Computed values

r2SCAN+U+rVV10 predicts that MoCl3 (space group Pnna, no. 52) has a volume of 24.6 Å3/atom. In experiments on MoCl3 (C2/c), the volume is 22.32 Å³/atom (diffraction).
DFT (r2SCAN) gives Cs2CoF4 (space group I4/mmm, no. 139) a volume of 24.7 Å3/atom.
DFT (r2SCAN) predicts that Ce2SbO2 (space group I4/mmm, no. 139) has a volume of 20.6 Å3/atom. As measured, it has a volume of 22.05 Å³/atom (diffraction).
DFT (r2SCAN) gives Rb2InAlH4 (space group Pmma, no. 51) a volume of 22.6 Å3/atom.
DFT-PBE predicts that CuCrS2 (space group R3m) has a volume of 16.2 Å3/atom. When CuCrS2 (R3m) is measured, the volume is 16.35 Å³/atom (300 K, diffraction).
DFT (r2SCAN) predicts that ZrTaAlB6 (space group P-6m2, no. 187) has a volume of 9.2 Å3/atom.
DFT (r2SCAN) predicts that NbVO5 (space group P4/n) has a volume of 13.2 Å3/atom.
r2SCAN+U gives MgFe3O2(PO4)2 (space group P21/c, no. 14) a volume of 11.1 Å3/atom.
HSE06+D3 gives SrClF (space group R-3m, no. 166) a volume of 22.9 Å3/atom. In experiments on SrClF (P4/nmm), the volume is 19.74 Å³/atom (diffraction).
DFT (r2SCAN) gives LaGdAl4 (space group F-43m) a volume of 21.5 Å3/atom.
DFT (r2SCAN) gives SrMgSi (space group P4/nmm) a volume of 25.8 Å3/atom.
DFT (r2SCAN) gives Mn2Cr4TeSe7 (space group R3m) a volume of 22.3 Å3/atom.
DFT (r2SCAN) gives LuIrGe (space group P-62m) a volume of 17.5 Å3/atom. Experiment gives LuIrGe (Pnma) a volume of 17.65 Å³/atom (diffraction).
DFT (r2SCAN) predicts that Sr3Cr2O5 (space group Immm, no. 71) has a volume of 14.3 Å3/atom.
DFT (r2SCAN) gives ZrTi2N (space group C2221, no. 20) a volume of 15.3 Å3/atom.
r2SCAN+rVV10 predicts that MgCdGe2P4 (space group I-4) has a volume of 22.0 Å3/atom.
hybrid DFT (HSE06) gives Be2BCN (space group P63/mmc, no. 194) a volume of 6.8 Å3/atom.
r2SCAN+U predicts that KNiO2 (space group Pna21, no. 33) has a volume of 15.1 Å3/atom.
r2SCAN+rVV10 predicts that Mn2O3F (space group Amm2, no. 38) has a volume of 10.1 Å3/atom.
DFT (r2SCAN) predicts that NaLi3Te2 (space group Pmn21, no. 31) has a volume of 23.1 Å3/atom.
DFT (r2SCAN) predicts that TiCr2 (space group Fd-3m, no. 227) has a volume of 13.2 Å3/atom. In experiments on TiCr2 (P63/mmc), the volume is 14.05 Å³/atom (diffraction).
DFT (r2SCAN) gives Ba2BC2N2(CN) (space group R3m, no. 160) a volume of 19.3 Å3/atom.
HSE06+D3 predicts that zinc-blende MgSe (space group F-43m) has a volume of 25.3 Å3/atom.
DFT (r2SCAN) predicts that K2ZnTe2 (space group I4/mmm, no. 139) has a volume of 62.4 Å3/atom.
DFT-PBE gives Nb3B8 (space group Fmmm, no. 69) a volume of 9.7 Å3/atom.
r2SCAN+rVV10 predicts that Li2CuSb (space group P63/mmc, no. 194) has a volume of 17.8 Å3/atom.
DFT (r2SCAN) gives Ti3Ru3SiSb2 (space group P-62m, no. 189) a volume of 16.2 Å3/atom.
DFT (r2SCAN) predicts that MgCu2 (space group P6/mmm) has a volume of 14.1 Å3/atom. In the lab, MgCu2 (Fd-3m) shows a volume of 14.42 Å³/atom (diffraction).
DFT-PBE gives K2S2O7 (space group P1, no. 1) a volume of 17.7 Å3/atom. In experiments on K2S2O7 (C2/c), the volume is 14.95 Å³/atom (diffraction).
r2SCAN+U+rVV10 gives Rb2V2HCl5 (space group Amm2) a volume of 24.1 Å3/atom.
vdW-DF3-opt2 gives ScSiTe3 (space group R-3, no. 148) a volume of 29.9 Å3/atom.
DFT-PBEsol predicts that MgReH8 (space group C2/m, no. 12) has a volume of 8.5 Å3/atom.